monoclinic FeSnWO6 [C2/c] by r²SCAN+U → G 94.2 GPa, E 243 GPa, Poisson's ratio 0.29, ρ_calc 7.44 g/cm^3, K 193 GPa, A^U 0.32
tetragonal TiRh2Zn [P4/mmm] by r2SCAN meta-GGA → G 83.6 GPa, E 221 GPa, Poisson's ratio 0.32, ρ_calc 9.50 g/cm^3, K 205 GPa, A^U 0.35
CrB-type LuGa by r2SCAN meta-GGA → G 53.8 GPa, E 132 GPa, Poisson's ratio 0.22, ρ_calc 9.24 g/cm^3, K 79.2 GPa, A^U 0.41
cubic NbCoRuZn [F-43m] by r2SCAN meta-GGA → G 84.3 GPa, E 222 GPa, Poisson's ratio 0.32, ρ_calc 9.63 g/cm^3, K 201 GPa, A^U 0.46
tetragonal InSn2Bi [P4/mmm] by r²SCAN+rVV10 → G 6.7 GPa, E 19.2 GPa, Poisson's ratio 0.44, ρ_calc 8.34 g/cm^3, K 51.3 GPa, A^U 5.6
hexagonal silicon pyrophosphate [P63/m] by r2SCAN meta-GGA → G 74.3 GPa, E 177 GPa, Poisson's ratio 0.19, ρ_calc 2.89 g/cm^3, K 84.9 GPa, A^U 1.1; vs expt.: SiP2O7 (AIII, monoclinic, P21/c): density = 3.046 g/cm³ (single crystal, X-ray density, X-ray diffraction)
monoclinic Zr2TiS6 [C2/m] by r²SCAN+rVV10 → G 26.3 GPa, E 64.4 GPa, Poisson's ratio 0.22, ρ_calc 3.59 g/cm^3, K 30.0 GPa, A^U 5.1
triclinic ZnNiP2O7 [P-1] by r²SCAN+U → G 52.6 GPa, E 138 GPa, Poisson's ratio 0.31, ρ_calc 4.14 g/cm^3, K 107 GPa, A^U 1.1
cubic ZrFe [Pm-3m] by r2SCAN meta-GGA → G 56.1 GPa, E 146 GPa, Poisson's ratio 0.30, ρ_calc 7.56 g/cm^3, K 122 GPa, A^U 0.99
orthorhombic CaYGaGe [Amm2] by r2SCAN meta-GGA → G 45.3 GPa, E 110 GPa, Poisson's ratio 0.21, ρ_calc 4.68 g/cm^3, K 62.5 GPa, A^U 0.18
orthorhombic MgTa2S4 [Imm2] by r2SCAN meta-GGA → G 27.8 GPa, E 76.3 GPa, Poisson's ratio 0.37, ρ_calc 6.66 g/cm^3, K 98.4 GPa, A^U 48
CrVO4-type TiPO4 [Cmcm] by r²SCAN+U → G 66.4 GPa, E 165 GPa, Poisson's ratio 0.24, ρ_calc 3.50 g/cm^3, K 95.5 GPa, A^U 0.95; vs expt.: bulk modulus = 72 GPa (single crystal, room-temperature X-ray diffraction under pressure)